Computed values

Crystal	Space group	observed	Method	Remark	Formation energy [eV per atom]
GeS2	Fdd2	GeS2 (P21/c): formation enthalpy = -125 kJ/mol (at 298 K, by fluorine bomb calorimetry)	DFT-PBEsol	-	-0.35
Y2ScAlO6	P21/c	-	MACE-MPA-0 (machine-learned potential)	-	-3.56
Ba5SrO6	C2/m	-	r2SCAN+D3(BJ)-ATM	-	-2.84
Na4TlI5	Immm	-	r2SCAN+SOC	doubtful: it includes the strain energy of another functional's geometry	-1.42
Y6Cu4AgAu	I4/mmm	-	DFT-r2SCAN	-	-0.37
Ga2Al3As5	Cm	-	DFT-r2SCAN	-	-0.56
CuAgBrCl3	P1	-	SevenNet-0 (machine-learned potential)	doubtful: it includes the strain energy of another functional's geometry	-0.45
InGaAl8N10	P4/m	-	MS0	-	-0.99
InGa2TeSSe	Cm	-	PET-OMat-S+D3(BJ) (machine-learned potential)	-	-0.46
FeCoNi6	Fm-3m	-	GAM	-	-0.05
SrScAgTe2Se	Cmc21	-	r2SCAN+rVV10	doubtful: it includes the strain energy of another functional's geometry	-1.38
Ni7Cu3	C2/m	-	PET-OMat-S (machine-learned potential)	-	0.04
SnGeSi6	P-42m	-	WC	doubtful: it includes the strain energy of another functional's geometry	0.07
Pt5Zn4Ga	P4/mmm	-	PET-MAD-S 1.6 (machine-learned potential)	-	-0.64
Sr2Au3Al6	P-62m	-	PET-OMAD-S (machine-learned potential)	-	-0.52
YAgIn	P-62m	-	PET-OMat-S (machine-learned potential)	-	-0.45
Na3Ca2BiO6	Fddd	-	OFR2	doubtful: it includes the strain energy of another functional's geometry	-2.00
V2Ir3Zn	P4/mmm	-	DFT-PBEsol	-	-0.43
Fe12Si3Ge	Pm-3m	-	TM	doubtful: it includes the strain energy of another functional's geometry	-0.35
Ca2Sc3InO8	Cm	-	DFT-PBEsol	-	-3.11
Hf2PtS2Te3Se	Cm	-	rev-vdW-DF2	-	-0.84
Be2Ge2PSb3	C2	-	DFT-PBEsol	-	0.01
BaZrN2	I-42d	-	vdW-DF-C09	doubtful: it includes the strain energy of another functional's geometry	-1.65
YRhSb	F-43m	-	DFT-HSE06	doubtful: it includes the strain energy of another functional's geometry	-1.17
SiTeI	C2/m	-	optPBE-vdW	-	-0.30
TaRu2In	P4/mmm	-	DFT-r2SCAN	-	-0.41
Mg2Y2Pd8SnPb3	Cm	-	DFT-r2SCAN	-	-0.64
Rh4Pt5	I4/mmm	-	DFT-HSE06	doubtful: it includes the strain energy of another functional's geometry	-0.01
CoNi5Al9	R3	-	DFT-PBEsol	-	-0.60
Ge4S2SeTe	P21/m	-	DFT-r2SCAN	doubtful: it includes the strain energy of another functional's geometry	-0.09
benitoite-type BaSi4O9	-	-	DFT (LDA)	doubtful: it includes the strain energy of another functional's geometry	-3.25
Mn3Al10	P63/mmc	-	DFT-HSE06	doubtful	-0.06